Simulation summary

- Tb₇Ni₄Sn₁₃ (P4/m, No. 83): DFT-PBE formation energy from the elements -0.57 eV/atom
- ordered Zr₀.₅Ti₀.₅N (P3m1, No. 156): DFT-PBE formation energy from the elements -1.70 eV/atom
- yttrium orthotantalate (Cmmm, No. 65): DFT-PBE (remark: doubtful: it includes the strain energy of another functional's geometry) formation energy from the elements -3.13 eV/atom; vs measured: YTaO4 (M' monoclinic, P2/c): formation enthalpy = -2067 kJ/mol (powder, 298 K, oxide melt solution calorimetry with literature oxide enthalpies)
- NbCu (P6̄m2, No. 187): SevenNet-0 (machine-learned potential) formation energy from the elements 0.26 eV/atom